DFT results

With LDA, we obtain for rhombohedral Rh3IrP4S4 in R3 a calculated band gap of 1.5 eV.
Calculations on rhombohedral KIrSe2 (potassium iridium selenide) in R3m with PBEsol yield a volume of 23 Å³ per atom.
Calculations on monoclinic intermetallic HfIn in P21/m with rMS-RPBEl yield a density of states within about 0.2 eV of the Fermi level of 0.785 states/eV per atom and a mean Fermi velocity of 4.093 10⁵ m/s.
Calculations on monoclinic intermetallic NbW4Mo in C2/m (at p = 6 GPa) with optB88-vdW yield a density of states within about 0.2 eV of the Fermi level of 0.413 states/eV per atom.
Calculations on monoclinic PdTe3Se2 in P2/m with SCAN yield a calculated band gap of 0.0 eV.
With r2SCAN, we obtain for tetragonal ordered Mg0.4Zn0.6Te in I-4m2 (uniaxial strain ε = -0.75% along [110]) a lattice constant a of 4.399 Å, a lattice constant c of 31.58 Å, a density of 4.798 g/cm³, a mean distance to the nearest neighbour of 2.686 Å, a shortest distance from Zn to its first shell of neighbours of 2.661 Å and a longest distance from Zn to its first shell of neighbours of 2.664 Å.
With PBEsol, we obtain for hexagonal YNi6P4 (yttrium nickel phosphide) in P-6m2 a resistivity at 300 K of 29 μΩ cm.
With r2SCAN, we obtain for orthorhombic FeB (iron monoboride) in Cmcm (+1.2% equibiaxial strain in (001)) a lowest optical phonon at the zone centre (negative if imaginary) of 238.5 cm⁻¹.
Calculations on NbNiPt2 in Pmmn with HSE06 (remark: doubtful: it includes the strain energy of another functional's geometry) yield a formation energy of -0.7 eV per atom.
With LDA, we obtain for CuAu I (uniaxial strain ε = +2% along [100]) a density of states within about 0.2 eV of the Fermi level of 0.261 states/eV per atom and a mean Fermi velocity of 11.22 10⁵ m/s.
In the lab, LaTaO4 (Cmc21) shows a volume of 13.72 Å³/atom (diffraction). Calculations on tetragonal LaTaO4 (lanthanum orthotantalate) in I41/amd with PBEsol yield a volume of 16 Å³ per atom.
Calculations on monoclinic Ta2WO8 (tantalum tungsten oxide) in Cm (lattice fixed to that of V2WO8) with HSE06 yield a calculated band gap of 3.4 eV.
Calculations on hexagonal SiO2 (silicon(IV) oxide) in P6322 (uniaxial strain ε = +1.6% along [0001]) with r2SCAN yield a lowest optical phonon at the zone centre (negative if imaginary) of 25.26 cm⁻¹.
Calculations on cubic Sr2AuAs (strontium gold arsenide) in Fm-3m with RS-DDH yield a calculated band gap of 0.7 eV.
Calculations on rhombohedral CoPt2NiSi2 (cobalt platinum nickel silicide) in R3m (+1.5% equibiaxial strain in (0001)) with HSE06 yield a density of states within about 0.2 eV of the Fermi level of 0.209 states/eV per atom, an energy relative to the unstrained cell of 4.591 meV/atom and a mean in-plane stress, positive in tension of 3.712 GPa.
With LDA, we obtain for tetragonal Al4PAs2Sb in I-42m (uniaxial strain ε = +3% along [100]) a calculated smallest direct gap of 0.988 eV.
Calculations on hexagonal W4TiN5 (tungsten titanium nitride) in P-6m2 with HSE06 yield a volume of 10 Å³ per atom.
Calculations on orthorhombic Ir5Si (iridium silicide) in Cmmm with HSE06 yield a calculated band gap of 0.0 eV.
Calculations on orthorhombic CdNa2SiS2Se2 in Fmm2 with LDA yield a calculated band gap of 1.1 eV.
Calculations on hexagonal CdHgSSe in P63mc with PBEsol yield a volume of 27 Å³ per atom.
When unstrained Zn2K3F7 (I4/mmm) is measured, the volume is 14.54 Å³/atom (diffraction). With optB88-vdW, we obtain for Ruddlesden-Popper Zn2K3F7 (+2.4% equibiaxial strain in (100)) a volume of 15 Å³ per atom.
With r2SCAN, we obtain for cubic intermetallic TiRuPtAl in F-43m a volume of 14 Å³ per atom.
With r2SCAN+rVV10, we obtain for FrAuS in Cmcm a formation energy of -0.8 eV per atom.
Calculations on tetragonal Co2WGeSi2 in P4mm with PET-OMat-S (machine-learned potential) (remark: without LO-TO splitting) yield a highest zone-center phonon frequency of 341 cm⁻¹.
With HSE06+D3(BJ), we obtain for monoclinic SrCaBi4O8 (strontium calcium bismuth oxide) in Cm a formation energy of -1.7 eV per atom.
Calculations on trigonal Mo4W2C5Si in P3m1 with LDA (VWN) yield a density of states within about 0.4 eV of the Fermi level of 0.348 states/eV per atom.
Calculations on tetragonal ZnInGaSe4 (zinc indium gallium selenide) in I-4 with PBEsol yield a formation energy of -0.6 eV per atom.
Calculations on monoclinic InGa2N2Sb in Cm with PBEsol yield a lowest optical phonon at the zone centre (negative if imaginary) of 68.63 cm⁻¹.
With AM05, we obtain for orthorhombic Sc2NiP (scandium nickel phosphide) in Amm2 a calculated band gap of 0.0 eV.
Calculations on hexagonal intermetallic CaBi in P63/mmc (+1.6% equibiaxial strain in (0001)) with LDA (remark: doubtful) yield an energy relative to the unstrained cell of 4.082 meV/atom.
In experiments on CdP2O6 (C2/c), the volume is 13.41 Å³/atom (296 K, diffraction). With r2SCAN, we obtain for trigonal CdP2O6 (cadmium metaphosphate) in P-31m a volume of 10 Å³ per atom.
Calculations on monoclinic RbK2TlBr4 (rubidium potassium thallium bromide) in P2/m with RS-DDH+SOC yield a calculated smallest direct gap of 5.766 eV.